First-principles data

HSE06 gives LiMgPtPb intermetallic (F$\bar{4}$3m, cubic) an E$_{form}$ of -0.59 eV/atom.
TM gives SrPd$_{2}$GaAl intermetallic (I$\bar{4}$m2, tetragonal) an E$_{form}$ of -0.59 eV/atom.
MACE-MPA-0 (machine-learned potential) gives silver copper oxide (AgCu$_{2}$O$_{4}$) (P$\bar{1}$, triclinic) (ordered P$\bar{1}$ structure with 50% unlike-atom pairs) (remark: doubtful: it relaxed to a cell whose proportions differ from the given one's by over 8%) an E$_{form}$ of -0.45 eV/atom.
PET-OMat-S (machine-learned potential) predicts that Ag$_{4}$MnNiGe$_{2}$S$_{8}$ (Amm2, orthorhombic) has an E$_{form}$ of -0.26 eV/atom.
r²SCAN gives La$_{6}$Co$_{2}$Ni intermetallic (P$\bar{3}$1m, trigonal) an E$_{form}$ of -0.02 eV/atom.
r²SCAN gives ZrTi2Pt (Ama2) an E$_{form}$ of -0.63 eV/atom.
GGA-PBEsol gives CaZnGe$_{2}$O$_{6}$ (R$\bar{3}$, rhombohedral) an E$_{form}$ of -1.99 eV/atom.
r²SCAN gives sodium gold selenide (NaAuSe$_{2}$) (C2/m, monoclinic) an E$_{form}$ of -0.59 eV/atom.
LDA predicts that BaAgCuSe2 (Cmme) (remark: doubtful: it includes the strain energy of another functional's geometry) has an E$_{form}$ of -0.81 eV/atom.
PET-OMat-S (machine-learned potential) predicts that alpha-uranium disilicide has an E$_{form}$ of -0.33 eV/atom. Experiment gives it a formation enthalpy of -128.1 kJ/mol (tellurium reaction calorimetry).
r²SCAN gives ScZr$_{7}$ intermetallic (Immm, orthorhombic) an E$_{form}$ of -0.01 eV/atom.
SevenNet-0 (machine-learned potential) predicts that Pb$_{2}$Zn$_{3}$SeTe$_{4}$ (Immm, orthorhombic) has an E$_{form}$ of -0.29 eV/atom.
HSE06 gives ScFeSb (P63mc) (remark: doubtful: it includes the strain energy of another functional's geometry) an E$_{form}$ of -0.52 eV/atom.
SevenNet-0 (machine-learned potential) predicts that Ge4S5Te3 (P3m1) (remark: doubtful: it includes the strain energy of another functional's geometry) has an E$_{form}$ of -0.12 eV/atom.
r²SCAN predicts that ordered Sn$_{0.2}$Ge$_{0.8}$Se (C2/m, monoclinic) has an E$_{form}$ of -0.19 eV/atom.
r²SCAN+rVV10+SOC gives silver germanide (Ag$_{8}$Ge) (I4/mmm, tetragonal) an E$_{form}$ of 0.06 eV/atom.